Calculated properties

According to SG4, AgAu4InSn2 (Pmm2) has an atomic volume of 19 Å³/atom. At the optPBE-vdW level, strontium scandium ruthenium oxide (Sr2ScRuO6) (P4/mmm) (ordered, space group P4/mmm, 33% unlike pairs) (remark: doubtful: it includes the strain energy of another functional's geometry) shows an energy relative to the Fm-3m ordering of 106.1 meV/atom. At the r2SCAN meta-GGA level, yttrium tin tungsten sulfide (Y4SnWS2) (P2/m) shows a bulk modulus B_0 of 79 GPa. At the MS1 level, UIrPb2 intermetallic (Immm) (remark: doubtful: it includes the strain energy of another functional's geometry) shows a ΔE_f of 0.2 eV atom⁻¹. According to DFT (PBEsol), Ti4VSn3 (I4/mmm) has a total magnetic moment per atom of 0.0 μB/atom. At the rev-vdW-DF2 level, AuS2Cl (C2221) shows an atomic volume of 24 Å³/atom. At the PET-OMat-S (machine-learned potential) level, Fe3Ga intermetallic (Pm-3n) shows an atomic volume of 12 Å³/atom. In the lab, Fe3Ga (Pm-3m) shows a volume of 12.67 Å³/atom (diffraction). According to MACE-MPA-0 (machine-learned potential), LaTaN2O (P3_221) has a ΔE_f of -2.1 eV atom⁻¹. According to DFT (PBEsol), BaMgInGa2 intermetallic (F222) has a ΔE_f of -0.4 eV atom⁻¹. At the SevenNet-0 (machine-learned potential) level, YAg (Cmcm) shows a bulk modulus B_0 of 65 GPa. Measurements on YAg (Pm-3m) find a bulk modulus of 70.1 GPa (single crystal, from measured single-crystal elastic constants). According to PET-OMat-S (machine-learned potential), Y2CoNi4Si3 (P-4m2) has a bulk modulus B_0 of 136 GPa. According to HSE06 hybrid DFT, Y3Ir2AgIn3 intermetallic (P-62m) has a N(E) within ~0.2 eV of E_F of 0.477 states/eV per atom. At the HSE06+D3(BJ) level, hafnium titanium selenide (HfTi2Se6) (C2/m) (remark: doubtful) shows a calculated bandgap energy of 0.3 eV. According to DFT (PBEsol), Pd4Cu3Ga intermetallic (I4/mmm) has a ΔE_f of -0.4 eV atom⁻¹. At the DFT (PBEsol) level, FeMnPtPd2Ni3 (Pm) (pressure: 1.5 GPa) shows a N(E) within ~0.2 eV of E_F of 0.946 states/eV per atom, a near-E_F spin polarization of -51.03 % and a maximum spin magnetic moment on a single atom of 3.411 Bohr magnetons. At the TASK level, sodium lithium zinc sulfide (NaLiZnS2) (P3m1) (under biaxial strain of +1.5% in the (0001) plane, other dimensions fixed) shows a calculated bandgap energy of 3.4 eV. In experiments on unstrained NaLiZnS2 (alloy, P-3m1), the band gap is 3.41 eV (UV-Vis transmission).